First-principles data

formula  symmetry  case  theory  result  experimental value
Nd2Cr9O10  P-42m, #111  -  r2SCAN  crystallographic density D_x 5.76 g cm⁻³; energy above the lowest-energy combination of other phases 235 meV/atom  -
NaMn2GaO4  Pc, #7  -  r2SCAN  E_form -2.0 eV atom⁻¹  -
Mn2CoGe2  I4/mmm, #139  -  r2SCAN  crystallographic density D_x 7.68 g cm⁻³; crystal binding energy relative to isolated atoms 3.77 eV atom⁻¹; electronic DOS g(E_F) 0.438 per eV per atom  -
LiF  Fm-3m, #225  partner: Li(001), face: (1 1 0)  PBEsol  PBEsol work of adhesion W_ad of the interface with Li(001) 0.60 J/m2; wetting ratio with the lithium (001) surface calculated using the PBEsol functional 0.62; interface energy with Li(001) (PBEsol) 0.71 J/m2  -
SrGeO4H2  I-42d, #122  -  r2SCAN  magnetic moment 0.0 Bohr magnetons per atom  -
LaMnSiF  P4/nmm  -  r2SCAN  atomic volume 18 Å³/atom  -
CsMnCl4  P4/mmm  -  r2SCAN+U+rVV10  largest atom-resolved magnetic moment 3.86 μ_B; saturation magnetisation μ_0M_s 0.26 T; absolute DOS spin polarization at E_F 100 %; E(lowest non-FM order) − E(FM) 7 meV per magnetic atom  -
MnP  Fm-3m, #225  -  r2SCAN  largest atom-resolved magnetic moment 3.77 μ_B; E(lowest non-FM order) − E(FM) 5.1 meV per magnetic atom  MnP (Pnma): ordered moment = 1.29 μB (for Mn)
KBa2SbO  P4/mmm, #123  -  r2SCAN+rVV10  atomic volume 30 Å³/atom  -
Lu2CBr  P63/mmc  -  r2SCAN  E_form -1.1 eV atom⁻¹  -
NiMnN  P4/mmm, #123  -  r2SCAN  atomic volume 10 Å³/atom  -
β-NaFeO2-type LiFeO2  -  -  r2SCAN+U  atomic volume 11 Å³/atom  -
Cs2MnCl5  P4/mmm, #123  -  r2SCAN+U+rVV10  largest atom-resolved magnetic moment 3.77 μ_B; saturation magnetisation μ_0M_s 0.00 T; E(lowest non-FM order) − E(FM) -47 meV per magnetic atom  -
K2NiF4-type Sr2MnO4  -  -  r2SCAN  E_form -2.8 eV atom⁻¹  -
MnBiAsO  P4/nmm, #129  -  r2SCAN+rVV10  computed direct gap E_g^dir 0.45 eV  -
ThMnSiO  P4/nmm, #129  -  r2SCAN  epitaxial strain on iron (001) at the optimal symmetry-conserving lattice match 1.3 %; minimum matching area on Fe(001) within 2% lattice mismatch 16 Å²; lattice mismatch strain with Fe(001) for the best simple match that retains symmetry 1.3 %; misfit strain for the best simple lattice match to Fe(001) 1.3 %  -